First-principles data

r2SCAN-L gives He_i^{0} in LaAgOSe (No. 129) (32-atom supercell, referenced to the pure elements) (remark: doubtful: it includes the strain energy of another functional's geometry) a formation enthalpy of 0.95 eV. PBEsol gives V_Rb^{0} (site 2 of 2) in Rb2Li4SbBi (No. 25) (calculated in a cell of 32 atoms) (remark: doubtful) a net magnetic moment of the simulation cell (spin only) of 0.438 μB and a largest single-site spin moment (m_max) of 0.038 μB. HSE06 gives Y2Au2SiGe (No. 8) a formation enthalpy of -0.92 eV atom⁻¹. r2SCAN-L predicts that Ni_Ru^{0} in Ba3Ru2NiO9 (No. 164) (calculated in a cell of 30 atoms) (remark: not the ground state) has a net magnetic moment of the simulation cell (spin only) of 12 μB and a largest single-site spin moment (m_max) of 1.754 μB. HSE06 gives Mo2AsP2 (Cm) (remark: doubtful: it includes the strain energy of another functional's geometry) an E_mix (ref. Mo2P3 and Mo2As3, both P-6m2) of 30.61 meV per atom. PET-OMat-S (machine-learned potential) gives Ti4Ru5Sn (P4/mmm) a Voigt–Reuss–Hill shear modulus of 101.0 GPa, a Young's modulus E in the Hill approximation of 259.4 GPa, an elastic stiffness constant C11 of 365.8 GPa, an elastic stiffness constant C12 of 114.5 GPa, an elastic stiffness constant C13 of 123.7 GPa and an elastic stiffness constant C33 of 351.2 GPa. PET-OMat-S (machine-learned potential) gives AgAu2Sn (No. 36) a Γ-point frequency of the computational cell's topmost phonon branch of 137.8 cm-1. r2SCAN+D3(BJ)+SOC predicts that RbAuSe (No. 63) has a cell volume per atom of 31.4 Å^3/atom. Experiment gives it a volume of 31.76 Å³/atom (diffraction).